Computed values

[hybrid DFT (HSE06)] rhombohedral Sn2GaO (R3m): energy of formation = -0.27 eV per atom
[PBE0] orthorhombic ordered AuGa0.5Al0.5O2 (Pnnm): calculated smallest direct gap = 2.216 eV
[DFT (r2SCAN)] tetragonal LaScP (I4/mmm): density of states within about 0.2 eV of the Fermi level = 1.174 states/eV per atom, shear modulus (Hill average) = 35.01 GPa, Young's modulus (Hill average) = 90.88 GPa, elastic constant C11 = 122.6 GPa, elastic constant C12 = 50.57 GPa, elastic constant C13 = 49.91 GPa
[PET-OMAD-S+D3(BJ) (machine-learned potential)] MgZn2O3 (P3m1), +2% biaxial strain in the (0001) plane: mean lattice thermal conductivity at 300 K = 33.59 W/(m K), lattice thermal conductivity across the c axis at 300 K = 36.80 W/(m K), lattice thermal conductivity along the c axis at 300 K = 27.16 W/(m K), mean lattice thermal conductivity at 300 K with a single isotope of each element = 36.05 W/(m K)
[hybrid DFT (HSE06)] monoclinic LaNi (P2_1/m): volume = 22.9 Å³ per atom
[rev-vdW-DF2] rhombohedral sodium lutetium sulfide (NaLuS2) (R-3m), +3% biaxial strain in the (0001) plane, other dimensions held: energy relative to the unstrained cell = 17.21 meV/atom, mean in-plane stress, positive in tension = 3.991 GPa
[PBEsol on HSE06 bands + SOC] CuPt-ordered In0.5Ga0.5P: hole mobility at 300 K (in the basal plane) = 279.6 cm²/(V s), hole mobility at 300 K (along c) = 92.42 cm²/(V s), hole mobility at 300 K (in the strained plane, on average) = 186.0 cm²/(V s), hole mobility at 300 K (normal to the strained plane) = 279.6 cm²/(V s) [experiment: In0.5Ga0.5P (alloy, F-43m): hole mobility 40 cm²/(V s) (1e+18 carriers per cm³, 300 K, p-type, Zn-doped)]
[PBEsol+DMFT] trigonal Hf2Mo (P-3m1): largest lasting moment of a d shell in the paramagnet = 0.108 μB, largest instantaneous moment of a d shell = 1.764 μB, mass enhancement of the quasiparticles = 1.044
[BEEF-vdW] cubic ordered Ti3Al0.5Ga0.5C (Fm-3m): density of states within about 0.4 eV of the Fermi level = 0.706 states/eV per atom, highest zone-centre vibration of the computed cell = 689.2 cm⁻¹, energy of mixing from Ti3AlC and Ti3GaC in the Pm-3m structure = 0.333 meV/atom
[DFT (LDA)] hexagonal magnesium nitride (Mg3N2) (P6_3/mmc), +3% biaxial strain in the (0001) plane, other dimensions held: calculated smallest direct gap = 1.232 eV [experiment: unstrained Mg3N2 (Ia-3): band gap 2.8 eV]
[hybrid DFT (HSE06)] hexagonal cobalt carbodiimide (CoCN2) (P6_3/mmc), -3% biaxial strain in the (0001) plane, other dimensions held: calculated band gap = 0.00 eV
[PET-OMAD-S (machine-learned potential)] LaZnGa2 (R-3m): elastic constant C44 = 46.79 GPa, Poisson's ratio (Hill average) = 0.280, longitudinal speed of sound in a polycrystal = 4.069 km/s, transverse speed of sound in a polycrystal = 2.249 km/s, elastic Debye temperature = 271.4 K
[PET-OMAD-S (machine-learned potential)] rhombohedral ordered Mg0.2Hg0.8S (R3m): volume = 24.7 Å³ per atom
[DFT (r2SCAN)] HgBiOSe (C2), on the lattice of HgBiOS: mean distance to the nearest neighbour = 2.386 Å, mean distance from the Se site to its first shell of neighbours = 2.502 Å
[SevenNet-0 (machine-learned potential)] hexagonal RbIn2TlSe4 (P-6m2): volume = 29.2 Å³ per atom
[HISS] V6AlGe (Amm2): calculated band gap = 0.00 eV